Task: estimate the PBE result for Nb3CN2 (Pmmn, orthorhombic).
Answer: calculated E_g 0.0 eV

Task: estimate the PBE result for PbAs2CSe5 (P3m1, trigonal) (remark: doubtful: the gap is so narrow that the bands may be crossed or inverted).
Answer: calculated E_g (direct) 0.156 eV

Task: estimate the r2SCAN result for BaSnO3 (R-3c, rhombohedral) (remark: doubtful: it includes the strain energy of another functional's geometry).
Answer: enthalpy of formation -2.5 eV atom⁻¹

Task: estimate the PET-OMAD-S (machine-learned potential) result for Hf2TiMoSi4 (Pmmm, orthorhombic).
Answer: mean atomic volume 16 Å^3/atom

Task: estimate the r2SCAN result for ordered Si0.5Ge0.25Sn0.25 (P-4m2, tetragonal) (-2% uniaxial strain along [001]).
Answer: strain energy per atom 2.964 meV/atom and stress along the uniaxial loading direction (positive for tension) -1.913 GPa

Task: estimate the LDA result for BaCaPt3O8 (R3m, rhombohedral).
Answer: mean atomic volume 14 Å^3/atom

Q: What does PET-OMat-S (machine-learned potential) give for Ba2Mn2Sb3Bi (I4mm, tetragonal) (-1.5% biaxial strain in the (001) plane)?
A: The strain energy per atom is 2.347 meV/atom and the direction-averaged in-plane stress σ_ip (positive for tension) is -0.831 GPa.

Task: estimate the PBE result for CrCl2 (Pnn2, orthorhombic) (-2.4% biaxial strain in the (001) plane).
Answer: magnetic moment 0.0 μB per atom

Task: estimate the MACE-MPA-0 (machine-learned potential) result for simple cubic Sn.
Answer: mean atomic volume 29 Å^3/atom
In experiments on Sn (I41/amd), the volume is 27.05 Å³/atom (diffraction).

Task: estimate the r2SCAN result for AuSbH4 (Cmmm, orthorhombic) (at 4.5 GPa).
Answer: average DOS within approximately ±0.2 eV of the Fermi level 0.174 states/eV per atom

Q: What does PBE+U give for SbCoNi2O6 (R3, rhombohedral)?
A: The magnetic moment is 0.0 μB per atom.

Task: estimate the MACE-MPA-0 (machine-learned potential) result for MoW3Si8 (C2/m).
Answer: Hill-averaged shear modulus G_H 195.1 GPa and VRH Young's modulus 479.6 GPa

Q: What does LDA give for MoV3O8 (Cm, monoclinic) (at 12 GPa)?
A: The mean atomic volume is 10 Å^3/atom.

Q: What does SCAN give for wurtzite ZnS (P63mc) (+1.5% biaxial strain in the (10-10) plane)?
A: The hole effective mass m_h* harmonically averaged over directions is 0.495 m0, the strain energy per atom is 3.596 meV/atom and the direction-averaged in-plane stress σ_ip (positive for tension) is 2.222 GPa.
When unstrained ZnS (P63mc) is measured, the hole mass is 0.49 m_e (in the basal plane, top).

Q: What does HSE06 give for an ultrathin sheet of HfSe3 (on the lattice of HfTe3)?
A: The calculated E_g is 1.5 eV.

Task: estimate the LDA result for ordered In0.25Al0.75Sb (Pmm2, orthorhombic).
Answer: mean atomic volume 28 Å^3/atom

Q: What does PBEsol give for ordered Sn0.5Ge0.5S0.5Se0.5 (R3m, rhombohedral)?
A: The a-axis length is 3.980 angstrom, the c-axis lattice parameter is 19.93 angstrom, the crystallographic density D_x is 5.511 g/cm³ and the avg. NN distance r_NN is 2.728 angstrom.

Q: What does PBE give for CaCd2As2 (P-3m1, trigonal)?
A: The calculated E_g is 0.2 eV.

Task: estimate the r2SCAN result for Ru4Pt2NiAl7 (P4mm, tetragonal) (at 6 GPa).
Answer: a-axis length 2.992 angstrom, c-axis lattice parameter 20.29 angstrom, crystallographic density D_x 9.525 g/cm³, avg. NN distance r_NN 2.531 angstrom, shortest Al nearest-neighbour distance 2.461 angstrom and d_max from Al to its first coordination shell 3.151 angstrom

Task: estimate the PBEsol result for ordered Bi2PTe2.5Se0.5 (P3m1, trigonal) (-1% biaxial strain in the (10-10) plane).
Answer: c-axis lattice parameter 22.68 angstrom, crystallographic density D_x 7.811 g/cm³, avg. NN distance r_NN 2.916 angstrom, shortest P nearest-neighbour distance 2.761 angstrom, d_max from P to its first coordination shell 2.880 angstrom and (10-10) out-of-plane strain 0.746 %

Task: estimate the PBE result for ordered Hf0.5Zr0.5O2 (I41/a, tetragonal).
Answer: a-axis length 5.104 angstrom, c-axis lattice parameter 10.49 angstrom, crystallographic density D_x 8.112 g/cm³, avg. NN distance r_NN 2.067 angstrom, shortest Hf nearest-neighbour distance 2.093 angstrom and d_max from Hf to its first coordination shell 2.093 angstrom

Q: What does PBEsol give for CdZnO2 (P-4m2)?
A: The elastic stiffness c44 is 35.89 GPa, the ν_VRH is 0.406, the isotropic aggregate V_P is 4.992 km s⁻¹, the isotropic aggregate V_S is 1.987 km s⁻¹ and the Θ_D (elastic) is 278.7 K.

Task: estimate the PBE result for LuBr2 (Fm-3m, cubic).
Answer: mean atomic volume 27 Å^3/atom

Q: What does MACE-MPA-0 (machine-learned potential) give for TiZrSi2O8 (I-4m2)?
A: The mean atomic volume is 11 Å^3/atom.

Task: estimate the HSE06@PBE result for Ga2AlAs3 (Imm2, orthorhombic).
Answer: calculated E_g 1.8 eV

Task: estimate the SevenNet-0 (machine-learned potential) result for ScZrC2 (R-3m, rhombohedral).
Answer: Hill-averaged shear modulus G_H 119.1 GPa, VRH Young's modulus 299.4 GPa, elastic stiffness c11 364.7 GPa, elastic stiffness c12 125.8 GPa, elastic stiffness c13 133.4 GPa and elastic stiffness c33 333.8 GPa

Task: estimate the PBEsol result for SnWO5 (Pm, monoclinic).
Answer: calculated E_g 0.3 eV

Q: What does PBE give for Ba2SrHfTi2O9 (Cmmm, orthorhombic) (-1% biaxial strain in the (001) plane)?
A: The mean atomic volume is 13 Å^3/atom.

Q: What does LDA give for HfZr2NbO8 (Pmm2, orthorhombic) (remark: doubtful)?
A: The average DOS within approximately ±0.4 eV of the Fermi level is 0.258 states/eV per atom.

Q: What does GFN1-xTB (tight binding) give for Al3PAs2 (P3m1)?
A: The mean atomic volume is 22 Å^3/atom.

Q: What does WC give for Cu2S (Pn-3m, cubic) (+3% biaxial strain in the (001) plane)?
A: The calculated E_g is 1.0 eV.
As measured, unstrained Cu2S (chalcocite, P21/c) has a band gap of 1.2 eV (direct).

Task: estimate the PBE result for PbSb2O6 (R-3m, rhombohedral).
Answer: enthalpy of formation -1.4 eV atom⁻¹